Formula & Space group & System & Theory & Remark & Result & measured \\
\hline
Sn2HfSiO8 & Pmmm & - & hybrid DFT (HSE06) & - & formation energy from the elements -2.3 eV per atom & - \\
BaPdS2 & Cmcm & -1% biaxial strain in the (001) plane & hybrid DFT (HSE06) & doubtful & hole conductivity effective mass (directional harmonic mean) 1.563 m0 & - \\
Fe2Au6Li & C2/m & - & DFT (PBEsol) & - & mass per unit volume 15.56 g/cm³; mean NN distance 2.647 Å; unit cell dimension a 8.393 Å; unit-cell parameter b 4.095 Å; c 8.256 Å; β (conventional cell) 102.0 degrees & - \\
CoCrF6 & R-3 & - & SevenNet-0 (machine-learned potential) & - & lowest zone-center optical phonon frequency (negative if imaginary) 50.29 cm-1 & - \\
Mg2MoO5 & Cmcm & at 15 GPa & DFT (PBEsol) & - & threshold energy for strong absorption (10 per micrometer) 2.964 eV; spectral reflectance at 589 nm 20.93 %; refractive index at a wavelength of 589 nm 2.686; Im(ñ) at 589 nm 0.012; refractive index at a wavelength of 193 nm 1.387 & - \\
C10H6As4O4 & Fmmm & -1.2% biaxial strain in the (001) plane & DFT (r2SCAN) & - & density of states within about 0.4 eV of the Fermi energy 0.056 states/eV per atom & - \\
MgCu2GeSe4 & I-4 & - & DFT (r2SCAN) & - & average electron effective mass 0.10 m0 & - \\
Ti2Se3Te & P3m1 & - & DFT-LDA & doubtful: it includes the strain energy of another functional's geometry & formation energy from the elements -0.9 eV per atom & - \\
ZnLu2Si2 & Immm & - & PET-OMat-S (machine-learned potential) & - & bulk modulus K 87 GPa & - \\
FeCl2F6 & R-3 & at 1.5 GPa & DFT (PBEsol) & - & density of states within about 0.2 eV of the Fermi energy 0.551 states/eV per atom; spin polarization near EF 93.93 %; highest spin moment of any atom 2.187 Bohr magnetons & - \\
Ti2Hf3O10 & R-3m & - & DFT (PBEsol) & - & average electron effective mass 1.43 m0 & - \\
Au3Ge & Pm-3m & - & DFT (r2SCAN) & - & isotropic aggregate VP 2.870 km s⁻¹; isotropic aggregate VS 0.422 km s⁻¹; ΘD (elastic) 54.97 K & - \\
LaOs4As12 & Im-3 & -2.4% uniaxial strain along [111] & DFT (r2SCAN) & - & unit cell dimension a 8.548 Å; mass per unit volume 9.572 g/cm³; mean NN distance 2.494 Å; distance from osmium to the closest atom in its first coordination shell 2.442 Å; longest Os–neighbour distance in the first coordination sphere 2.461 Å; mean lateral strain ε_lat 0.645 % & unstrained LaOs4As12 (Im-3): a = 8.544 Å \\
Ti3TaC2Ge2 & Pmm2 & +0.8% uniaxial strain along [001] & PET-OMAD-S (machine-learned potential) & - & cell volume per atom 14 Å³ per atom & - \\
In8Y3Ca & R3m & - & PET-OMAD-S (machine-learned potential) & - & bulk modulus K 59 GPa & - \\
PbBPO5 & P3_221 & - & DFT (PBEsol) & - & average electron effective mass 0.78 m0 & - \\
PbSnIn2Au8Sb4 & Cmmm & - & HSEsol & - & cell volume per atom 23 Å³ per atom & - \\
V4C2SnPb & P-6m2 & - & hybrid DFT (HSE06) & - & bulk modulus K 140 GPa & - \\
NiBa3O4 & R-3c & - & SOGGA11-X & doubtful: the step to a band edge, which was taken from another method's bands, may not hold here & theoretical band-gap energy 6.0 eV & - \\
Mg2P2O7 & P21/c & - & MS1 & - & average electron effective mass 0.46 m0 & - \\
hcp Cu & P63/mmc & - & DFT (r2SCAN) & - & density of states within about 0.2 eV of the Fermi energy 0.309 states/eV per atom; Fermi-surface average of vF 10.08 10⁵ m/s; GH 56.71 GPa; modulus of elasticity (Hill average) 152.3 GPa; ΔE vs. FCC 8.01 meV atom⁻¹; VRH Poisson's ratio 0.343 & Cu (Fm-3m): Poisson's ratio 0.35 (annealed); Cu (fcc, Fm-3m): shear modulus 48.3 GPa, Young's modulus 130 GPa (298 K) \\
bcc Ar & Im-3m & - & LDA (VWN) & - & theoretical band-gap energy 8.1 eV & Ar (solid, Fm-3m): band gap 14.16 eV (4.2 K, exciton absorption series limit) \\
InPt6Pd2 & Imm2 & +2.25% biaxial strain in the (100) plane, other dimensions held & SevenNet-l3i5 (machine-learned potential) & - & strain energy 21.00 meV atom⁻¹; mean in-plane stress (negative in compression) 8.703 GPa & - \\
CoIrTi4 & P4/mmm & +3.6% shear strain between [100] and [001] & vdW-DF & doubtful & highest spin moment of any atom 0.295 Bohr magnetons & - \\
Rh4NiSi2 & R-3m & - & DFT (r2SCAN) & - & theoretical band-gap energy 0.0 eV & - \\
Ni3Cr2 & I4/mmm & - & SevenNet-l3i5 (machine-learned potential) & - & cell volume per atom 11 Å³ per atom & - \\
Be4KAs3 & P4/mmm & - & DFT (r2SCAN) & - & formation energy from the elements -0.4 eV per atom & - \\
Cu4Cd2HfSnS8 & Amm2 & - & DFT (r2SCAN) & - & cell volume per atom 21 Å³ per atom & - \\
Ni3Mo & R-3m & - & hybrid DFT (HSE06) & - & formation energy from the elements 0.2 eV per atom & - \\
PtRu5CoNb5 & Imm2 & - & rVV10 & doubtful: it includes the strain energy of another functional's geometry & formation energy from the elements -0.2 eV per atom & - \\
SnAgU & P6_3/mmc & - & DFT-LDA & - & density of states within about 0.2 eV of the Fermi energy 1.617 states/eV per atom; spin polarization near EF 50.44 %; highest spin moment of any atom 2.320 Bohr magnetons & - \\
Rh3FeCa2 & R-3m & - & SevenNet-0 (machine-learned potential) & not the ground state & bulk modulus K 92 GPa & - \\